Computed values

Formula & Symmetry & Case & Method & Remark & Result & lab value \\
\hline
KNaMg2P2 & P4mm, no. 99 & tellurium at the phosphorus position (site 2 of 2), 1 out of 8 & DFT-HSE06 & doubtful: the k-mesh, or the interpolation on it, may be too coarse & total spin magnetic moment of the cell 0.500 μ_B; largest atomic spin magnetic moment 0.011 μ_B & - \\
(10-11) Pt4Ag surface & R-3m, no. 166 & thickness t = 9.5 Å & vdW-DF-C09 & - & work function φ 5.47 eV & - \\
(100) TiRhPtZn surface & I-4m2, no. 119 & thickness t = 4.0 Å & DFT-r2SCAN & - & mean nearest-neighbour (NN) spacing 2.557 Å; distance between the top and bottom atomic planes of the slab 2.484 Å; minimum distance between any two atoms 2.495 Å & - \\
Hf2Pt9Sb & P4/mmm, no. 123 & - & optB88-vdW & - & electronic DOS in a window of about ±0.4 eV centered on the Fermi energy 0.409 states/eV per atom & - \\
Zr2PdAl3 & P63/mmc & Au substituting for Pd, 1 in 6 & DFT-PBEsol & - & ΔE_sub 0.33 eV & - \\
(110) MgScRhPd surface & F-43m, no. 216 & thickness t = 6.7 Å & DFT-PBEsol & - & surface energy 1.53 J m-2 & - \\
Hf2TaSnS8 & P3m1, no. 156 & - & TASK & - & electronic DOS in a window of about ±0.4 eV centered on the Fermi energy 0.166 states/eV per atom & - \\
RbTlBr3 & R-3, no. 148 & tin at the thallium position (site 1 of 2), 1 out of 6 & DFT-HSE06 & - & calculated width of the largest electronic gap close to E_F 1.922 eV; calculated ε(lowest unoccupied) − ε(highest occupied) 0.000 eV & - \\
Ba2Zn4AlSn3 & C222, no. 21 & - & DFT-r2SCAN & - & unit-cell parameter a 6.574 Å; unit cell dimension b 6.580 Å; cell length c 11.39 Å & - \\
Sc3CoIn & P6_3/mmc, no. 194 & rhodium at the cobalt position, 1 out of 6 & SCAN+rVV10 & doubtful: it includes the strain energy of another functional's geometry & ΔE_sub -1.08 eV & - \\
Sc10Ga3As3 & P-62m & Ti substituting for Sc (next to 3 As, 3 Ga and 2 Sc), 5% Ti & optB88-vdW & doubtful: the average over energy may be far from the value at the Fermi level itself, and can even change the other way & electronic DOS in a window of about ±0.4 eV centered on the Fermi energy 0.812 states/eV per atom & - \\
Li4BaSrO4 & C2/m & - & DFT-PBEsol & - & ΔH_f -2.14 eV/atom & - \\
Cs4Pb4I7Cl5 & Pm, no. 6 & - & DFT-PBEsol & doubtful & m_h* (harmonic average over directions) 1.191 m_e & - \\
TiMo3 & Cmmm, no. 65 & - & DFT-r2SCAN & - & calculated energy band gap 0.00 eV & - \\
vacancy-ordered double perovskite Rb2PtCl6 & - & strontium at the rubidium position, 1 out of 8 & DFT-r2SCAN & doubtful & ΔE_sub -1.76 eV & - \\
Cr3Si-type Mo3Pt & - & - & DFT-HSE06 & - & atomic volume 15.3 Å³/atom & volume 15.50 Å³/atom (diffraction) \\
CuAlF6 & R-3, no. 148 & neutral aluminum vacancy, 32-atom simulation cell & DFT-r2SCAN & - & strong-absorption onset (α = 10 μm⁻¹) 1.299 eV; reflectance R at λ = 589 nm 20.70 %; refractive index at 589 nm 2.159; extinction coefficient at 589 nm 0.955; refractive index at 193 nm 0.902; extinction coefficient at 193 nm 0.033 & - \\
Au2Al2STe3 & P1, no. 1 & - & DFT-PBEsol & - & m_h* (harmonic average over directions) 0.930 m_e & - \\
Ca2Rh3Zn & R-3m, no. 166 & - & BEEF-vdW & - & electronic DOS in a window of about ±0.4 eV centered on the Fermi energy 0.862 states/eV per atom & - \\
KPbF2Br & Cmcm & (100) surface, 8.9 Å film & DFT-PBEsol & - & E_vac − E_VBM 6.20 eV & - \\
Ag2HgSiS4 & I-42m, no. 121 & - & r²SCANh & - & atomic volume 22.3 Å³/atom & - \\
Sc2Rh6B & Fm-3m & neutral Sc-on-Rh antisite, 36-atom cell & DFT-HSE06 & - & electronic DOS in a window of about ±0.4 eV centered on the Fermi energy 0.490 states/eV per atom & - \\
Hf5ZrTi2N4 & P1, no. 1 & boron at the nitrogen position (next to 3 Hf, 2 Ti and 1 Zr), 1 out of 12 & DFT-r2SCAN & - & electronic DOS in a window of about ±0.4 eV centered on the Fermi energy 0.429 states/eV per atom & - \\
(010) Ir2Si surface & Pnma, no. 62 & thickness t = 6.0 Å & r²SCAN+SOC & - & electronic DOS in a window of about ±0.2 eV centered on the Fermi energy 0.753 states/eV per atom & - \\